Q: What does r2SCAN give for Ba2BiTaO6 (space group R-3) (at 15 GPa) (remark: without LO-TO splitting)?
A: The top zone-centre optical mode is 854 1/cm.

Q: What does r2SCAN+D3(BJ) give for LuHTeSe (space group No. 6) (remark: without LO-TO splitting)?
A: The top zone-centre optical mode is 2373 1/cm.

Q: What does PBEsol give for silver aluminate (space group No. 194) ((11-20) biaxial strain, ε∥ = +1.5%, ε⊥ = 0) (remark: without LO-TO splitting)?
A: The top zone-centre optical mode is 755 1/cm.
As measured, unstrained AgAlO2 (3-layer polytype, R-3m) has a highest zone-centre phonon of 711 cm⁻¹ (powder, Raman).

Task: estimate the PBEsol result for Cu2GeSTe2 (space group No. 44) (+3% [001] uniaxial strain) (remark: without LO-TO splitting).
Answer: top zone-centre optical mode 296 1/cm

Task: estimate the PBEsol result for the titanium zinc indium oxide Ti4ZnInO2 (space group No. 187) (+2.4% (10-10) biaxial strain) (remark: without LO-TO splitting).
Answer: top zone-centre optical mode 502 1/cm

Task: estimate the PET-OMat-S (machine-learned potential) result for the Rh-Cu-In-Sn compound Rh3Cu6InSn2 (space group No. 12) (remark: without LO-TO splitting).
Answer: top zone-centre optical mode 231 1/cm

Task: estimate the SevenNet-0 (machine-learned potential) result for Pb5Si2C (space group No. 156) (remark: without LO-TO splitting).
Answer: top zone-centre optical mode 832 1/cm

Task: estimate the PET-OMAD-S (machine-learned potential) result for RuW3CN3 (space group No. 187) (remark: without LO-TO splitting).
Answer: top zone-centre optical mode 656 1/cm

Q: What does PET-OMAD-S (machine-learned potential) give for scandium monogermanide (space group No. 63) (shear strain of +4.5% between the [001] and [100] directions) (remark: without LO-TO splitting)?
A: The top zone-centre optical mode is 290 1/cm.

Q: What does PBEsol give for ordered LiBa0.5Ca0.5Sb (space group No. 164) (remark: without LO-TO splitting)?
A: The top zone-centre optical mode is 368 1/cm.

Task: estimate the PET-OMAD-S (machine-learned potential) result for ordered Ga0.25Al0.75As0.5P0.25Sb0.25 (space group No. 6) (-0.5% (001) biaxial strain) (remark: without LO-TO splitting).
Answer: top zone-centre optical mode 399 1/cm

Q: What does LDA give for lead diselenide (space group No. 140) (at p = 1.5 GPa) (remark: without LO-TO splitting)?
A: The top zone-centre optical mode is 263 1/cm.

Q: What does HSE06 give for the cobalt zinc germanide Co2ZnGe2 (space group No. 164) (remark: without LO-TO splitting)?
A: The top zone-centre optical mode is 304 1/cm.

Task: estimate the r2SCAN result for BAl3SbAs3 (space group P3m1) (remark: without LO-TO splitting).
Answer: top zone-centre optical mode 590 1/cm

Q: What does HSE06+D3 give for Se2S (space group No. 5) (remark: without LO-TO splitting)?
A: The top zone-centre optical mode is 373 1/cm.

Task: estimate the PBEsol result for the molybdenum ruthenium silicide MoRu3Si2 (space group No. 123) (remark: without LO-TO splitting).
Answer: top zone-centre optical mode 430 1/cm

Q: What does HSE12s give for B4N2AsP (space group Pm) (remark: without LO-TO splitting)?
A: The top zone-centre optical mode is 1064 1/cm.

Q: What does PET-MAD-S 1.6 (machine-learned potential) give for ordered Cd0.25Zn0.75S0.75Te0.25 (space group No. 156) (+0.75% [1-100] uniaxial strain) (remark: without LO-TO splitting)?
A: The top zone-centre optical mode is 331 1/cm.

Q: What does PET-OMat-S (machine-learned potential) give for the yttrium copper telluride Y2CuTe (space group No. 160) (remark: without LO-TO splitting)?
A: The top zone-centre optical mode is 170 1/cm.

Q: What does PBEsol give for the Zr-V-Au compound ZrVAu (space group No. 129) (at p = 2.5 GPa) (remark: without LO-TO splitting)?
A: The top zone-centre optical mode is 296 1/cm.

Q: What does r2SCAN give for the Sr-Sc-Ir compound SrScIr4 (space group No. 216) (remark: without LO-TO splitting)?
A: The top zone-centre optical mode is 219 1/cm.

Task: estimate the PBEsol result for the calcium platinum phosphide CaPtP (space group No. 194) (remark: without LO-TO splitting).
Answer: top zone-centre optical mode 348 1/cm

Q: What does HSE06 give for MgLaPt2P2 (space group P-3m1) (on the lattice of MgLaNi2P2) (remark: without LO-TO splitting)?
A: The top zone-centre optical mode is 376 1/cm.

Q: What does PBEsol give for the tungsten indium oxide WInO4 (space group No. 65) (+2% (001) biaxial strain) (remark: without LO-TO splitting)?
A: The top zone-centre optical mode is 738 1/cm.

Task: estimate the r2SCAN result for GeHfO3 (space group No. 160) (remark: without LO-TO splitting).
Answer: top zone-centre optical mode 668 1/cm

Q: What does PBEsol give for the hafnium zirconium nitride Hf3ZrN3 (space group No. 160) (remark: without LO-TO splitting)?
A: The top zone-centre optical mode is 571 1/cm.

Task: estimate the MACE-MPA-0 (machine-learned potential) result for ordered In0.8Ga0.2P0.6As0.4 (space group No. 160) (+3% [11-20] uniaxial strain) (remark: without LO-TO splitting).
Answer: top zone-centre optical mode 326 1/cm

Q: What does r2SCAN give for ordered Mg0.2Zn0.8S0.2Se0.8 (space group No. 119) (-1% [001] uniaxial strain) (remark: without LO-TO splitting)?
A: The top zone-centre optical mode is 347 1/cm.

Task: estimate the r2SCAN result for CoTaO3 (space group R-3) (remark: without LO-TO splitting).
Answer: top zone-centre optical mode 651 1/cm

Q: What does rVV10 give for Zr2TiSe4S2 (space group C2/m) (remark: without LO-TO splitting)?
A: The top zone-centre optical mode is 308 1/cm.

Task: estimate the PBEsol result for the lanthanum platinum aluminum boride LaPt2Al2B (space group No. 123) (remark: without LO-TO splitting).
Answer: top zone-centre optical mode 396 1/cm

Task: estimate the PET-OMat-S (machine-learned potential) result for the iridium gallium germanide Ir4Ga3Ge (space group No. 123) (remark: without LO-TO splitting).
Answer: top zone-centre optical mode 254 1/cm